{"compound": "delta′-NbN", "space_group": "P63/mmc", "method": "DFT-PBE", "volume [Å³/atom]": 10.8, "experimental value": "volume 10.55 Å³/atom (diffraction)"}
{"compound": "NbTaLi₂O₆", "space_group": "R3", "system": "+0.75% biaxial strain in the (0001) plane", "method": "MACE-MPA-0 (machine-learned potential)", "volume [Å³/atom]": 11.1}
{"compound": "Si₂GeO₆", "space_group": "C222", "method": "DFT-PBEsol", "volume [Å³/atom]": 14.7}
{"compound": "rocksalt BaTe", "method": "DFT (LDA)", "volume [Å³/atom]": 41.1, "experimental value": "volume 42.62 Å³/atom (diffraction)"}
{"compound": "SnWO5", "space_group": "I4mm", "system": "at 6 GPa", "method": "PET-MAD-S 1.6 (machine-learned potential)", "volume [Å³/atom]": 17.5}
{"compound": "ZrHfS4", "space_group": "P-4m2", "method": "revPBE", "volume [Å³/atom]": 21.0}
{"compound": "Pt₃SnSSe₇", "space_group": "Pm", "method": "PBE+D3(BJ)", "volume [Å³/atom]": 20.9}
{"compound": "In2GaAl2P5", "space_group": "R3m", "system": "+3.6% uniaxial strain along [1-100]", "method": "GFN1-xTB (tight binding)", "volume [Å³/atom]": 23.7}
{"compound": "SnGe₂Si₃N₈", "space_group": "Pm", "system": "-1.2% biaxial strain in the (001) plane", "method": "MACE-MPA-0 (machine-learned potential)", "volume [Å³/atom]": 12.0}
{"compound": "Sn₂Co₃PtSi₂", "space_group": "Pm", "method": "PET-OMat-S (machine-learned potential)", "volume [Å³/atom]": 15.4}
{"compound": "Fe₂Ti₄O", "space_group": "C2/m", "method": "PET-OMAD-S (machine-learned potential)", "volume [Å³/atom]": 12.7, "experimental value": "Fe2Ti4O (Fd-3m): volume 12.82 Å³/atom (diffraction)"}
{"compound": "hcp Rh", "space_group": "P63/mmc", "system": "-1% uniaxial strain along [0001]", "method": "DFT-PBE", "volume [Å³/atom]": 14.0, "experimental value": "unstrained Rh (Fm-3m): volume 13.75 Å³/atom (diffraction)"}